Calculated properties

formula & symmetry & case & observed & theory & remark & surface energy [J/m²] \\
\hline
(001)-oriented AsCd surface & Pbca, #61 & 4.1 Å thick & - & DFT (LDA) & doubtful: it includes the strain energy of another functional's geometry & 0.58 \\
(110)-oriented zinc-blende BiGa surface & - & 13.4 Å thick & - & CHGNet 0.3.0 (machine-learned potential) & - & 0.18 \\
(100)-oriented ordered Zr0.5Ti0.5O2 surface & C2/m, #12 & 10.1 Å thick & - & SevenNet-0 (machine-learned potential) & - & 1.04 \\
TaAsO & P21/c & (010) surface, 11.3 Å film & - & DFT-r2SCAN & - & 0.88 \\
NaMgF3 & Pnma & (001) surface, 10.7 Å film & - & DFT-r2SCAN & - & 0.79 \\
(11-20)-oriented N2RuZr surface & R-3m, #166 & 8.3 Å thick & - & DFT-PBE & - & 2.75 \\
(010)-oriented brookite O2Ti surface & - & 4.6 Å thick & O2Ti (brookite, Pbca): mean surface energy = 1 J/m² (calorimetry) & DFT-PBE & - & 0.59 \\
Pt3In2 & P63/mmc & (0001) surface, 6.9 Å film & - & DFT-PBE & doubtful: it includes the strain energy of another functional's geometry & 0.88 \\
(010)-oriented HfO4W surface & Cmmm, #65 & 7.0 Å thick & - & DFT (LDA) & doubtful: it includes the strain energy of another functional's geometry & 1.11 \\
SnGeO4 & P-421m & (100) surface, 7.0 Å film & - & SevenNet-l3i5+D3(BJ) (machine-learned potential) & - & 1.20 \\
(010)-oriented FeB-type LaSi surface & Pnma, #62 & 5.9 Å thick & - & DFT-r2SCAN & - & 0.92 \\
(010)-oriented As2CdRbY surface & Cmc21, #36 & 7.5 Å thick & - & DFT-PBE & doubtful: it includes the strain energy of another functional's geometry & 0.84 \\
(11-20)-oriented ordered In0.5Ga0.5N surface & P3m1, #156 & 10.0 Å thick & - & DFT-PBEsol & doubtful: it includes the strain energy of another functional's geometry & 1.38 \\
HfSiC2 & R3m & (11-20) surface, 9.8 Å film & - & DFT-PBE & doubtful: it includes the strain energy of another functional's geometry & 1.33 \\
(11-20)-oriented AgInSn surface & P3m1, #156 & 6.7 Å thick & - & DFT-PBEsol & - & 0.49 \\
(11-20)-oriented Al2InSb3 surface & P3m1, #156 & 9.0 Å thick & - & DFT-PBE & - & 0.43 \\
(11-20)-oriented AsGa3Sb2 surface & P3m1, #156 & 4.2 Å thick & - & DFT-PBEsol & - & 0.46 \\
(110)-oriented CrN2Ti surface & P4/mmm, #123 & 6.2 Å thick & - & DFT-r2SCAN & doubtful: it includes the strain energy of another functional's geometry & 1.26 \\
GaSe & P63/mmc & (11-20) surface, 7.7 Å film & - & MACE-MPA-0 (machine-learned potential) & doubtful: the cells may differ in a second way, such as a distortion that only some of them made, so their differences needn't come from the stated change & 0.01 \\
(10-10)-oriented AlN surface & - & 8.1 Å thick & - & MACE-MPA-0 (machine-learned potential) & - & 2.00 \\
(100)-oriented As2Ga3P surface & Imm2, #44 & 5.9 Å thick & - & DFT-PBE & doubtful: it includes the strain energy of another functional's geometry & 0.68 \\
(001)-oriented alpha-cristobalite O2Si surface & - & 8.9 Å thick & O2Si (amorphous): mean surface energy = 0.259 J/m² (296 K, surface enthalpy, dried precipitated silica gel, heat of solution calorimetry) & SevenNet-0 (machine-learned potential) & - & 1.90 \\
(11-20)-oriented PTi surface & P63/mmc, #194 & 6.9 Å thick & - & DFT-PBEsol & - & 1.90 \\
Mo & Im-3m & (110) surface, 6.6 Å film & Mo (Im-3m): mean surface energy = 3 J/m² & PET-OMat-S (machine-learned potential) & - & 2.82 \\